## PtTaS2Se2 (space group Cm)
rev-vdW-DF2 results
volume: 21 Å³ per atom

## Ni7Zn3 (space group C2/m), spins alternating (010) planes
r2SCAN meta-GGA results
remark: doubtful: a label or description may not fit the structure that was computed
volume: 11 Å³ per atom

## WO2 (space group R3m)
MS2 results
calculated minimum vertical band gap: 1.631 eV

## SnSr2O4 (space group Fddd)
DFT (PBEsol) results
optical transition energy (median): 8.139 eV

## Bi2O2S (space group Pnnm), +1.5% biaxial strain in the (100) plane
r2SCAN meta-GGA results
reciprocal of the direction-averaged inverse hole effective mass: 0.877 m_0
elastic strain energy: 3.411 meV/atom
mean in-plane stress σ∥ (positive = tensile): 2.159 GPa

## PtTaTe4 (space group P2/m)
rev-vdW-DF2 results
D(E) averaged from about 0.2 eV below to about 0.2 eV above EF: 0.638 states/eV per atom

## GeBiTe3 (space group R-3)
MACE-MPA-0+D3(BJ) (machine-learned potential) results
lowest ω_opt(Γ) (< 0 if imaginary): 38.63 cm⁻¹

## Cd2OSe (space group I-42d), at 4 GPa
HSE06 hybrid DFT results
volume: 21 Å³ per atom

## Sn3Ni2Co (space group P-3m1), on the lattice of CoNi2Al3
r2SCAN meta-GGA results
D(E) averaged from about 0.2 eV below to about 0.2 eV above EF: 0.224 states/eV per atom
G_VRH: 108.0 GPa
Hill-averaged Young's modulus: 300.3 GPa
c11: 623.0 GPa
c12: 390.0 GPa
c13: 360.9 GPa

## In3CuLu4 (space group P4/mmm), +2.4% biaxial strain in the (001) plane
PET-MAD-S 1.6 (machine-learned potential) results
volume: 23 Å³ per atom

## GaIn5As2Sb4 (space group Cm), +0.5% biaxial strain in the (010) plane
sX-LDA results
calculated band gap: 0.0 eV

## BiSbS4 (space group P1), P1 order with 50% unlike pairs
r2SCAN+D3(BJ) results
mass per unit volume: 5.320 g/cm^3
nearest-neighbor distance averaged over all atoms: 2.379 angstrom
a-axis length: 7.941 angstrom
unit cell dimension b: 8.039 angstrom
lattice parameter c: 9.525 angstrom

## SnAl2Mn3 (space group Cmmm)
PET-OMat-S (machine-learned potential) results
volume: 14 Å³ per atom

## Na3InCl6 (space group R-3)
DFT-LDA results
E_form: -1.7 eV per atom

## Cu3IrIn8 (space group Pm-3m)
DFT (PBEsol) results
volume: 21 Å³ per atom

## MnTlAgTe2 (space group F222), at 1 GPa
GW (G₀W₀@r2SCAN) results
calculated band gap: 1.4 eV

## Ti8MnWCo2 (space group C2/m), +4.5% shear strain between [100] and [010]
r2SCAN+SOC results
D(E) averaged from about 0.4 eV below to about 0.4 eV above EF: 1.206 states/eV per atom

## Nb5C4N (space group R-3m), at 5 GPa
HSE06 hybrid DFT results
D(E) averaged from about 0.2 eV below to about 0.2 eV above EF: 0.348 states/eV per atom

## C6H4BBrO2 (space group C2/c), -2.25% biaxial strain in the (001) plane
TASK results
remark: doubtful
reciprocal of the direction-averaged inverse hole effective mass: 3.399 m_0

## Sr4Ba2N3H3 (space group C2/m)
vdW-DF2 results
remark: doubtful
reciprocal of the direction-averaged inverse hole effective mass: 3.556 m_0

## Al2GaInBSb5 (space group Cm)
r2SCAN meta-GGA results
volume: 28 Å³ per atom

## InNbF3 (space group Pm-3m)
r2SCAN+rVV10 results
remark: doubtful: a missing or small moment may come from starting with too little spin, or none
D(E) averaged from about 0.4 eV below to about 0.4 eV above EF: 1.124 states/eV per atom

## MnLaGe (space group Pmmn), spins 90° spiral
r2SCAN meta-GGA results
net magnetic moment μ: 0.0 μB per atom

## fcc Xe (space group Fm-3m)
HSE06+D3 results
calculated minimum vertical band gap: 7.383 eV
reciprocal of the direction-averaged inverse hole effective mass: 1.997 m_0
observed: band gap 9.3 eV (exciton series limit in absorption and reflection)

## Ni2MgSi3 (space group I4/mmm)
MS2 results
D(E) averaged from about 0.4 eV below to about 0.4 eV above EF: 0.478 states/eV per atom

## ordered LaMg2.5Zn1.5 (space group C2), on the lattice of La2Zn3Ag5
r2SCAN meta-GGA results
D(E) averaged from about 0.2 eV below to about 0.2 eV above EF: 0.618 states/eV per atom

## Mg2HfTiIr2Zn2 (space group P-4m2)
rev-vdW-DF2 results
D(E) averaged from about 0.2 eV below to about 0.2 eV above EF: 0.666 states/eV per atom

## AlGa2In3P6 (space group Pm), at 3 GPa
DFT (PBEsol) results
calculated minimum vertical band gap: 1.247 eV

## Sb2Ga3P4As (space group R3m)
rSCAN results
D(E) averaged from about 0.2 eV below to about 0.2 eV above EF: 0.310 states/eV per atom

## TeAsI (space group C2/m)
r2SCAN+D3(BJ) results
calculated band gap: 0.7 eV

## Mo2PbBaO8 (space group I-4)
r2SCAN meta-GGA results
calculated minimum vertical band gap: 3.829 eV

## Al10MgO16 (space group R3m), +0.8% uniaxial strain along [1-100]
HSE06 hybrid DFT results
calculated minimum vertical band gap: 6.665 eV
elastic strain energy: 0.540 meV/atom
applied uniaxial stress (σ > 0 for tension): 2.601 GPa